SbBr3 (P-1), at 4 GPa; GW (G0W0 from HSE06); calculated direct band gap 3.079 eV
ordered Mg₀.₂₅Hg₀.₇₅Te (I-42m); DFT (PBEsol); Voigt–Reuss–Hill shear modulus 13.12 GPa; aggregate Young's modulus Y (VRH) 35.50 GPa; elastic constant C11 50.21 GPa; elastic constant C12 35.15 GPa; elastic constant C13 34.94 GPa; elastic constant C33 50.52 GPa
wurtzite BeSe (P63mc); evGW0@r2SCAN; calculated direct band gap 5.554 eV; vs experimental value: BeSe (zincblende, F-43m): smallest direct gap 5.5 eV (direct gap at zone centre)
B₂NP (Pmn2₁), uniaxially strained by -2.25% along [010], zero transverse strain; HLE17; calculated direct band gap 1.787 eV
CaSnO₃ (Cmcm), uniaxial strain ∥ [100]: -1%; r2SCAN+D3(BJ)-ATM (remark: without LO-TO splitting); highest Γ-point phonon frequency 702 cm-1
Zr₄GaO₂S (P-6m2); SevenNet-0 (machine-learned potential) (remark: without LO-TO splitting); highest Γ-point phonon frequency 397 cm-1
ordered Cd₀.₆Zn₀.₄Se₀.₆S₀.₂Te₀.₂ (Cm), uniaxial strain ∥ [010]: +2%; Stillinger-Weber (force field) (remark: without LO-TO splitting); highest Γ-point phonon frequency 402 cm-1
ordered SrZn₀.₅Cd₁.₅SnSi (C2); DFT (PBEsol) (remark: without LO-TO splitting); highest Γ-point phonon frequency 309 cm-1
w-BN, uniaxial strain ∥ [11-20]: -3%; DFT (PBEsol) (remark: without LO-TO splitting); highest Γ-point phonon frequency 1136 cm-1; vs experimental value: unstrained BN (hexagonal, AA' stacking, P63/mmc): highest zone-centre phonon 1366 cm⁻¹ (Raman spectroscopy)
ordered Sc₀.₆₂₅Ga₀.₃₇₅N (R-3m); r2SCAN meta-GGA; volume 11 Å³/atom
ordered In₀.₇₅Ga₀.₂₅P₀.₇₅As₀.₂₅ (Amm2), biaxial ε∥ = +1%, (001) plane; DFT (PBEsol); volume 25 Å³/atom
Ra2AuInO4 (P4/mmm), +1.5% biaxial strain in the (110) plane, other dimensions held; r2SCAN meta-GGA; E_strain 5.727 meV per atom; half-trace of the in-plane stress tensor (compression negative) 3.069 GPa
Pb6S5Se (C2/m); DFT (PBEsol) (remark: without LO-TO splitting); highest Γ-point phonon frequency 220 cm-1
Co₃NiSi₈ (Pm-3m), biaxial ε∥ = +4.5%, (110) plane; PET-OMAD-S (machine-learned potential); volume 13 Å³/atom
Ti3Pt4 (I4/mmm); r2SCAN meta-GGA; volume 16 Å³/atom
Au2Al2SSe3 (C2); DFT (PBEsol) (remark: without LO-TO splitting); highest Γ-point phonon frequency 379 cm-1